Computed values

zinc-blende Sn0.5Ge0.5, -0.5% biaxial strain in the (110) plane by LAK -> density of states within about 0.2 eV of the Fermi level 0.008 states/eV per atom
BiVS4 in P2/m, on the lattice of BiVSe4 by PBE+D3(BJ) -> density of states within about 0.2 eV of the Fermi level 0.438 states/eV per atom, spin polarisation near the Fermi level 52.17 %, largest spin moment on one atom 0.365 μB
Fe3Ni2 in C2/m, -0.75% uniaxial strain along [001] by GGA-PBE -> density of states within about 0.2 eV of the Fermi level 0.978 states/eV per atom, spin polarisation near the Fermi level -60.06 %, largest spin moment on one atom 2.508 μB; vs measured: unstrained Fe0.6Ni0.4 (alloy, Fm-3m): ordered moment 2.44 μB (polycrystal, for Fe, 298 K, disordered, neutron scattering)
L10 PtNi by GGA-PBEsol -> density of states within about 0.2 eV of the Fermi level 1.941 states/eV per atom
ZrMoC2 in P4/mmm by LDA -> density of states within about 0.2 eV of the Fermi level 0.422 states/eV per atom, mean Fermi velocity 6.266 10⁵ m/s
Pt2CuAu in Fm-3m by GGA-PBEsol -> density of states within about 0.2 eV of the Fermi level 0.907 states/eV per atom, mean Fermi velocity 3.230 10⁵ m/s
CeAu4Si2 in Cmmm, +3% biaxial strain in the (100) plane by r²SCAN (remark: doubtful) -> density of states within about 0.2 eV of the Fermi level 0.370 states/eV per atom, spin polarisation near the Fermi level 16.06 %
NiRu2 in I4/mmm by WC -> density of states within about 0.2 eV of the Fermi level 1.205 states/eV per atom, mean Fermi velocity 3.813 10⁵ m/s
PdTe2 in P-3m1, at 3 GPa by r²SCAN -> density of states within about 0.2 eV of the Fermi level 0.459 states/eV per atom, mean Fermi velocity 6.996 10⁵ m/s, melting point 1074 K; vs measured: PdTe2 (P-3m1) at ambient pressure: melting point 1025 K
SnPb2CGe2 in P3m1 by optB86b-vdW -> density of states within about 0.2 eV of the Fermi level 0.385 states/eV per atom
SrBi2TiO6 in P4/mmm by GGA-PBEsol -> density of states within about 0.2 eV of the Fermi level 0.360 states/eV per atom, spin polarisation near the Fermi level 57.74 %, largest spin moment on one atom 1.756 μB
eta-AuSn4 in Ccce, +1% biaxial strain in the (001) plane by GGA-PBEsol -> density of states within about 0.2 eV of the Fermi level 0.448 states/eV per atom, energy relative to the unstrained cell 1.353 meV/atom, mean in-plane stress, positive in tension 0.918 GPa
TiCoGa5 in P4/mmm, +2% uniaxial strain along [001], other dimensions held by GGA-PBE -> density of states within about 0.2 eV of the Fermi level 0.421 states/eV per atom, energy relative to the unstrained cell 2.962 meV/atom, uniaxial stress, positive in tension 3.445 GPa
Pt2GaAl2 in P3m1, on the lattice of Ni2GaAl2 by r²SCAN -> density of states within about 0.2 eV of the Fermi level 0.148 states/eV per atom
ZrWS2Se2, two-dimensional crystal by GFN1-xTB (tight binding) -> density of states within about 0.2 eV of the Fermi level 0.962 states/eV per atom
RePtSb in F-43m, on the lattice of MnPtSb by AM05 -> density of states within about 0.2 eV of the Fermi level 1.543 states/eV per atom, mean Fermi velocity 2.602 10⁵ m/s, spin polarisation near the Fermi level -9.39 %, largest spin moment on one atom 0.879 μB